## TiTaSiGe (Pmn21), (100) surface, 5.2 Å film
PBE results
E_vac − EF: 4.40 eV

## Na4Li2MnCl8 (I4/mmm), neutral Na vacancy, 30-atom cell
PBE results
calculated width of the largest electronic gap close to EF: 1.613 eV
calculated energy of the lowest unoccupied state relative to the highest occupied state: 0.000 eV

## (110)-oriented Pt1 Rh1 surface (#123), thickness t = 9.6 Å
LDA results
average DOS within approximately ±0.2 eV of the Fermi level: 1.875 states/eV per atom

## layered hexagonal AlN (P63/mmc), (10-10) surface, 17.2 Å film
PBEsol results
ionization energy: 4.63 eV
measured: AlN (P63mc): ionisation energy = 9.5 eV (air-exposed epitaxial film, unchanged after sputter and anneal, synchrotron ARUPS)

## PdAu (R-3m), (11-20) surface, 7.1 Å film
PBEsol results
E_surf: 1.62 J m⁻²

## (100)-oriented Fe1 Ge2 La1 Mn1 surface (#119), thickness t = 6.2 Å
MACE-MPA-0 (machine-learned potential) results
E_surf: 1.32 J m⁻²

## (010)-oriented ordered Ga0.6Al0.4P0.8As0.2 surface (#8), thickness t = 7.8 Å
r2SCAN results
remark: doubtful: it includes the strain energy of another functional's geometry
E_surf: 0.90 J m⁻²

## DyAl2 (Fd-3m), Hg substituting for Al, 25% Hg
PBE results
unit-cell edge length a: 8.019 Å
mean dopant–neighbour distance over the 6 closest atoms: 2.844 Å
volumetric strain based on volume per atom: 6.533 %

## Br2 Cl1 Cs1 Sc1 (#123)
PET-MAD-S 1.6 (machine-learned potential) results
mean atomic volume: 30.4 Å³/atom

## Al3InP4 (P-43m)
r2SCAN results
bulk modulus B: 85 GPa

## sinoite (disilicon dinitride oxide), (010)-oriented surface, thickness t = 11.0 Å
PBE results
remark: doubtful: it includes the strain energy of another functional's geometry
E_surf: 2.03 J m⁻²

## (100)-oriented Hf1 O4 W1 surface (#2), thickness t = 15.0 Å
LDA results
E_vac − EF: 3.71 eV

## Nb3Bi (Pm-3n)
rSCAN results
calculated bandgap: 0.00 eV
measured: band gap = 0 eV (A15, a metal, no gap)

## (010)-oriented Cd1 Hg2 Te3 surface (#44), thickness t = 20.8 Å
r2SCAN results
remark: doubtful: it includes the strain energy of another functional's geometry
E_surf: 0.15 J m⁻²

## (11-20)-oriented ordered Sc0.75Al0.25N surface (#166), thickness t = 4.7 Å
PBEsol results
mean nearest-neighbour distance: 2.070 Å
height difference between the highest and lowest nuclei in the film: 3.058 Å
closest atom–atom distance: 1.918 Å

## ordered Si1.5Ge1.5N4 (#146), neutral N-site vacancy (next to 3 Ge), calculated in a cell of 28 atoms
r2SCAN results
net spin magnetization integrated over the cell: 1 Bohr magnetons
largest local magnetic moment (spin contribution): 0.133 Bohr magnetons

## ordered Hf0.5Ti0.5Te2, neutral Hf-site vacancy in a sheet, calculated in a cell of 36 atoms
PBEsol results
E_vac − EF: 5.05 eV

## K4ZnAs2 (R-3m)
r2SCAN results
unit-cell edge length a: 5.735 Å
cell length c: 26.86 Å
mass per unit volume: 2.420 g/cm^3
mean nearest-neighbour distance: 2.910 Å
average nearest-neighbor distance for arsenic atoms: 2.287 Å
measured: a = 5.753, c = 26.866 Å (293 K, diffraction)

## (110)-oriented O4 Ta1 Ti1 surface (#109), thickness t = 9.5 Å
PBEsol results
E_surf: 1.01 J m⁻²

## LuRu3C (Cmmm), under +2.4% of biaxial strain in the (110) plane (on the ordered crystal's own axes)
PBEsol results
unit-cell edge length a: 5.678 Å
cell length b: 5.912 Å
cell length c: 4.181 Å

## gamma′-TaCo3, Sc replacing Ta, 1 out of 8
PET-OMAD-S (machine-learned potential) results
substitutional energy: 0.70 eV

## ordered Ta0.75Nb0.25S2 (#12), P replacing S (site 3 of 4), 6.25% P-doped
PBE+D3(BJ) results
average DOS within approximately ±0.4 eV of the Fermi level: 0.443 states/eV per atom

## ordered In0.75Ga0.25Se0.75S0.25, 2D form
LDA results
formation enthalpy: -0.51 eV per atom

## Fe1 V3 Zr2 (#166), Na replacing Zr, 1 out of 8
PBEsol results
unit-cell edge length a: 5.178 Å
cell length c: 11.88 Å
mean dopant–neighbour distance over the 16 closest atoms: 3.027 Å
volumetric strain based on volume per atom: 0.018 %